Formula & Symmetry & System & Method & Remark & Magnetic moment per atom [μ_B/atom] & measured \\
\hline
monoclinic CdCo$_{2}$MgO$_{4}$ & Pm & - & DFT (PBE) & not the ground state & 0.76 & - \\
monoclinic BaCoMn$_{2}$O$_{6}$ & C2/m & - & PBE+U & - & 0.90 & - \\
orthorhombic CrO$_{5}$Sr$_{2}$V & Ima2 & - & DFT (r2SCAN) & - & 0.56 & - \\
monoclinic CuO$_{4}$Zn$_{3}$ & C2/m & ε$_{biax}$ = -1.5% in the (001) plane, all other strains zero & hybrid DFT (HSE06) & - & 0.12 & - \\
orthorhombic CoMnNiPd & Pmm2 & -2% biaxial strain parallel to (001) & DFT (LDA) & - & 1.12 & - \\
Sr2Cu3O4Cl2 & I4/mmm & on the lattice of Sr2Cu3O4Br2 & PW91 & doubtful & 0.00 & - \\
orthorhombic Co$_{2}$FeO$_{4}$ & Imma & - & PBE+U & - & 0.29 & Co2FeO4 (spinel, Fd-3m): saturation moment per atom = 0.14 μB (0 K) \\
orthorhombic Cd$_{3}$MnS$_{4}$ & Pmm2 & - & DFT (PBEsol) & - & 0.00 & - \\
trigonal Pt$_{3}$Se$_{8}$V & P$\bar{3}$m1 & - & DFT (PBE) & - & 0.14 & - \\
tetragonal Au$_{2}$LaMn & P4/mmm & -1% biaxial strain parallel to (001) & DFT (PBEsol) & - & 1.04 & - \\
monoclinic CrCu$_{2}$F$_{5}$ & C2/c & - & PBE+U & - & 0.38 & - \\
rhombohedral BiFeO3 & R3c & +0.75% biaxial strain in the (0001) plane & TPSS & - & 0.00 & BiFeO3 (perovskite): saturation moment per atom = 0.01 μB (in a saturating field, 5 K, weak ferromagnetism of canted antiferromagnet, epitaxial film, SQUID magnetometry) \\
orthorhombic Mn$_{2}$Ni$_{6}$Pd$_{3}$Pt & Pmm2 & - & AM05 & - & 1.04 & - \\
tetragonal HfO$_{6}$RuSr$_{2}$ & I4/m & under uniaxial strain of +2.4% in the [100] direction & SCAN & - & 0.00 & - \\
ZrCrN2 & R-3m & - & DFT (PBEsol) & - & 0.50 & - \\
monoclinic Au$_{2}$Ni$_{5}$ & C2/m & -3% biaxial strain parallel to (001) & DFT (PBE) & - & 0.37 & - \\
orthorhombic Cr$_{3}$N$_{4}$Zr & Cmmm & at 3 GPa & DFT (PBE) & - & 1.01 & - \\
orthorhombic AgFe$_{5}$O$_{8}$ & Pmna & - & PBE+U & - & 0.36 & - \\
hexagonal CrS$_{4}$V & P$\bar{6}$m2 & +4.5% [11$\bar{2}$0]/[0001] shear strain & PBE+D3(BJ) & - & 0.11 & - \\
Co & Fm-3m & +2.4% biaxial strain in the (001) plane, other dimensions held & DFT (PBE) & - & 1.69 & unstrained Co (fcc, Fm-3m): saturation moment per atom = 1.739 μB \\
monoclinic CoGeMnSi$_{11}$ & P2$_{1}$ & - & DFT (PBE) & - & 0.00 & - \\
trigonal Cd$_{2}$CuO$_{4}$Zn & P3m1 & - & DFT (PBE) & - & 0.09 & - \\
hexagonal Al$_{9}$Co$_{2}$Eu & P6/mmm & under uniaxial strain of +3% in the [1$\bar{1}$00] direction & DFT (PBE) & - & 0.58 & - \\
trigonal AgCo$_{5}$Ni$_{4}$ & P3m1 & - & r²SCAN+rVV10 & - & 1.20 & - \\
trigonal Co$_{5}$Ru & P$\bar{3}$m1 & - & DFT (PBE) & - & 1.32 & - \\
CoTi & Pm-3m & - & DFT (r2SCAN) & doubtful & 0.43 & - \\
rhombohedral Hf$_{2}$N$_{3}$Ti$_{2}$ & R3m & - & DFT (PBEsol) & doubtful & 0.06 & - \\
B2 CoFe & Pm$\bar{3}$m & - & DFT (PBE) & - & 2.25 & saturation moment per atom = 2.35 μB (CsCl type (B2), atomically ordered) \\
tetragonal MoO$_{4}$W & P$\bar{4}$2$_{1}$m & at the lattice parameters of WHfO$_{4}$ & DFT (PBE) & - & 0.03 & - \\
CoPd3 & P63/mmc & at 4 GPa & WC & - & 0.78 & CoPd3 (alloy, Fm-3m) at ambient pressure: saturation moment per atom = 0.85 μB (magnetic induction) \\
cubic Mn$_{4}$NbTa & F$\bar{4}$3m & - & LDA (VWN) & doubtful & 0.00 & - \\
orthorhombic Co$_{2}$Fe$_{2}$MnNi$_{7}$ & Pmmm & -2% biaxial strain parallel to (001) & DFT (PBE) & - & 1.34 & - \\